DFT results

Crystal; Space group; System; experiment; Functional; Theoretical energy gap [eV]
CdZn2SSe2; I-4m2; -; -; HSE06@PBE; 2.10
α-lithium gallate; R-3m; -; LiGaO2 (Pna21): band gap 5.6 eV (powder, optical band gap); HSE06@PBE; 5.75
SbGaP2; R3m; -; -; LDA; 0.00
CaGaSiH; P3m1; under biaxial strain of -3% in the (0001) plane; -; HSE06; 0.78